First-principles data

| compound | symmetry | case | method | remark | result | experimental value |
|---|---|---|---|---|---|---|
| hafnium zirconate (HfZrO4) | #12 | - | HSEsol | - | calculated smallest direct gap 5.974 eV | - |
| yttrium orthotantalate (YTaO4) | #115 | under an applied pressure of 6 GPa | r2SCAN+SOC | - | volume 11 Å³/atom | YTaO4 (P2/c) at ambient pressure: volume 12.21 Å³/atom (diffraction) |
| W3N8 | #65 | biaxial ε_∥ = -0.5%, (100) plane | SevenNet-0 (machine-learned potential) | doubtful: it relaxed to a cell whose proportions differ from the given one's by over 8% | volume 13 Å³/atom | - |
| Y3PbC | #221 | constrained to the La3PbC lattice | DFT (PBE) | - | calculated band gap 0.0 eV | - |
| Cs2AlGaS4 | #5 | biaxial ε_∥ = -2.4%, (001) plane | DFT (r2SCAN) | - | mean electron mass 0.41 m_e | - |
| YAl7N8 | #156 | - | DFT (LDA) | - | calculated smallest direct gap 2.561 eV | - |
| NaLiHg2Te2 | #164 | - | PET-OMat-S (machine-learned potential) | - | elastic constant C11 24.75 GPa; elastic constant C12 60.14 GPa; elastic constant C13 11.16 GPa; elastic constant C33 18.70 GPa; elastic constant C44 3.97 GPa | - |
| WMo3Te8 | #44 | shear strain of +1.5% between the [001] and [010] directions | rev-vdW-DF2 | doubtful: the k-points may have missed a band edge, or a crossing of bands | mean electron mass 0.48 m_e | - |
| NiPtCuAl | F-43m | - | PET-OMat-S (machine-learned potential) | - | volume 13 Å³/atom | - |
| MgCd4Zn3O8 | #6 | +1.2% [001] uniaxial strain | DFT (LDA) | - | volume 13 Å³/atom | - |
| HfZrSi3Ge | #8 | - | PET-OMat-S (machine-learned potential) | - | volume 17 Å³/atom | - |
| TiMoC2 | #123 | - | DFT (PBE) | - | density of states within about 0.2 eV of the Fermi level 0.401 states/eV per atom; mean Fermi velocity 6.366 10⁵ m/s | - |
| antimony tritelluride (Sb2Te3) | - | free-standing 2D crystal, +1% in-plane biaxial strain | PBE+D3(BJ) | - | electron affinity 4.3 eV | - |
| TiGeO4 | #65 | biaxial ε_∥ = -0.5%, (010) plane | DFT (PBE) | - | calculated smallest direct gap 1.332 eV | - |
| rutile TiO2 | P42/mnm | +3% biaxial strain in the (100) plane | PBE0 | - | calculated band gap 4.0 eV | unstrained TiO2 (rutile, P42/mnm): band gap 3.03 eV (direct forbidden) |
| AsGa2AlP4 | #115 | - | PET-OMAD-S (machine-learned potential) | - | energy of formation -0.2 eV/atom | - |
| GaAl | #166 | - | DFT (PBEsol) | - | lattice constant a 2.937 Å | - |
| NbZrTaSe6 | #156 | - | DFT (PBE) | - | volume 21 Å³/atom | - |
| W2Mo2STe7 | #8 | - | DFT (r2SCAN) | - | calculated smallest direct gap 0.849 eV | - |
| Zr2S3Se | #44 | - | MACE-MPA-0 (machine-learned potential) | - | energy of formation -1.5 eV/atom | - |
| TiNiSi | F-43m | - | DFT (PBE) | - | energy of formation -0.8 eV/atom | - |
| RuCo | #156 | - | SevenNet-l3i5 (machine-learned potential) | - | energy of formation 0.1 eV/atom | - |
| Co2Au | P63/mmc | at 6 GPa | DFT (PBEsol) | - | calculated band gap 0.0 eV | - |
| Pb4C3Ge | #160 | - | DFT (LDA) | - | volume 20 Å³/atom | - |
| BaAg2Se2 | #139 | biaxial ε_∥ = -2%, (001) plane | SevenNet-0 (machine-learned potential) | - | volume 25 Å³/atom | - |
| HfZrNO | #160 | - | DFT (PBE) | - | density of states within about 0.2 eV of the Fermi level 0.352 states/eV per atom; mean Fermi velocity 6.593 10⁵ m/s | - |
| alpha-quartz silicon dioxide | - | - | DFT (PBE) | - | volume 13 Å³/atom | volume 12.57 Å³/atom (diffraction) |
| CdIn2Se2Te2 | #39 | - | DFT (PBE) | doubtful | hole mass (harmonic mean over directions) 0.200 m_e | - |
| m-zirconium oxide | - | -1% [010] uniaxial strain | HSE06@PBE | - | calculated smallest direct gap 5.637 eV | unstrained ZrO2 (monoclinic, P21/c): smallest direct gap 5.3 eV (electron energy loss spectroscopy) |
| cubic Laves phase LaNi2 | - | biaxial ε_∥ = -1.5%, (001) plane | DFT (PBEsol) | - | volume 16 Å³/atom | unstrained LaNi2 (Fd-3m): volume 16.56 Å³/atom (diffraction) |
| InGa2AlO6 | #146 | +1.5% (0001) biaxial strain, out-of-plane dimension fixed | MACE-MPA-0 (machine-learned potential) | - | energy relative to the unstrained cell 6.803 meV/atom; mean in-plane stress, positive in tension 6.766 GPa | - |
| WHfTe4 | #156 | - | optB86b-vdW | - | volume 28 Å³/atom | - |